Li3SeH (Pm-3m): theory against experiment

Lattice constant a: calculated: HSE06 3.918 Å | experiment: 3.974 Å (cubic antiperovskite, 300 K, powder XRD)